Calculated properties

Task: estimate the HSE06 result for KAgZn3O4 (Cm) (+0.8% isotropic strain within the (010) plane).
Answer: mean atomic volume 13.9 Å³/atom

Q: What does PBEsol give for Na2YKI5Br (P1)?
A: The softest optical mode frequency at q = 0 (negative if unstable) is 32.12 cm^-1, the orientationally averaged electronic relative permittivity ε_r,∞ is 3.390 and the long-wavelength refractive index n_∞ averaged over polarisation directions is 1.841.

Q: What does rSCAN give for TaMo3Se7Te (P3m1) (at 3 GPa)?
A: The calculated band gap E_g is 0.00 eV.

Task: estimate the LDA result for YSi2 (P6/mmm) (remark: without LO-TO splitting).
Answer: ω_max(Γ) 425 cm^-1

Task: estimate the SevenNet-l3i5 (machine-learned potential) result for RuCuBi2O6 (R3) (remark: not the ground state).
Answer: formation energy per atom -0.95 eV/atom

Q: What does PET-OMat-S (machine-learned potential) give for KNaBa2Br6 (R3) (-0.75% biaxial strain in the (0001) plane)?
A: The mean atomic volume is 41.0 Å³/atom.

Task: estimate the PET-MAD-S 1.6+D3(BJ) (machine-learned potential) result for Al2S3 (C2/m).
Answer: average lattice thermal conductivity at 300 K 9.132 W/m·K and average lattice thermal conductivity of the isotopically pure crystal at 300 K 9.178 W/m·K

Q: What does PBEsol give for In2Al3As3P2 (Imm2)?
A: The softest optical mode frequency at q = 0 (negative if unstable) is 52.25 cm^-1.

Q: What does LDA give for AlBP2 (P-4m2)?
A: The calculated direct band gap is 0.458 eV.

Task: estimate the rVV10 result for Tl3InH4S4 (P1).
Answer: formation energy per atom -0.18 eV/atom

Task: estimate the PBEsol result for Hg3Zn3S5Se (P3m1) (remark: doubtful: the gap is so narrow that the bands may be inverted).
Answer: hole eff. mass (directional harmonic avg.) 0.126 mₑ

Task: estimate the PBEsol result for TaW5 (Cmmm) (at p = 1.5 GPa) (remark: without LO-TO splitting).
Answer: ω_max(Γ) 221 cm^-1

Q: What does PET-OMat-S (machine-learned potential) give for RbH2SI (Pmma)?
A: The formation energy per atom is -0.75 eV/atom.

Task: estimate the HSE06 result for AlAsO4 (I-4) (+3% isotropic strain within the (001) plane).
Answer: calculated direct band gap 6.409 eV, strain energy 2.804 meV/atom and average in-plane stress (tensile positive) 1.111 GPa

Q: What does HSE06+D3(BJ) give for ordered W0.5Mo0.5S2 (P-6m2) (+1.5% isotropic strain within the (0001) plane)?
A: The calculated direct band gap is 1.723 eV.
Experimentally, unstrained W0.5Mo0.5S2 (alloy, 2H, P63/mmc) has a smallest direct gap of 1.94 eV (80 K, reflectance spectroscopy).

Q: What does BLYP give for wurtzite MgTe (P63mc)?
A: The softest optical mode frequency at q = 0 (negative if unstable) is 51.60 cm^-1.